Within mBJ, a neutral Y interstitial in zircon-type YAsO4 (I41/amd) (36-atom cell) is found to have a net spin moment of the cell of 1 μB and a largest spin moment on one atom of 0.174 μB. Within PBE, the (100) facet of tetragonal CsMoFeP2 (I-4m2, No. 119) (film thickness 5.9 Å) (remark: doubtful) is found to have a density of states within about 0.2 eV of the Fermi level of 0.670 states/eV per atom. Within PBEsol, the (11-20) surface of MgCd3SSe3 (R3m) (8.5 Å film) is found to have an electron affinity of 4.2 eV. The (100) facet of orthorhombic CoPtGe2 (Pmn2_1, No. 31) (film thickness 3.6 Å) was studied in revPBE (remark: doubtful: it includes the strain energy of another functional's geometry), where its surface energy equals 0.9 J/m². Within PBE, orthorhombic TiV2W3N6 (Imm2, No. 44) is found to have a volume of 10 Å³ per atom. Within r²SCAN, the (100) facet of tetragonal ordered Al0.2Sc0.8N (I4/m, No. 87) (film thickness 13.9 Å) is found to have a surface energy of 1.8 J/m². Phosphorus-site selenium (8-fold site) in monoclinic WP2 (C2/m, No. 12) (sublattice concentration 1/24) was studied in MS2, where its density of states within about 0.4 eV of the Fermi level equals 0.315 states/eV per atom. Within HSE03, trigonal MgSnN2 (P3m1, No. 156) is found to have a calculated smallest direct gap of 0.431 eV. Measurements on MgSnN2 (alloy, Fm-3m) find a band gap of 2.3 eV. Germanium-site nitrogen in cubic Si4Ge3C (P-43m, No. 215) (sublattice concentration 1/12) was studied in PBEsol, where its substitution energy equals 0.0 eV. Within HSEsol, the neutral selenium vacancy (next to 3 Sn) in trigonal ZrSnSe4 (P-3m1, No. 164) (24-atom supercell) is found to have a calculated widest gap near the Fermi level of 0.568 eV and a calculated gap between filled and empty levels of 0.568 eV. A sheet of InGa3S4 was studied in PBEsol, where its formation energy equals -0.6 eV per atom. The neutral silicon vacancy (6-fold site) in gamma-Si3N4 (N-rich case, periodic cell with 28 atoms) was studied in PBE, where its formation energy equals 6.8 eV.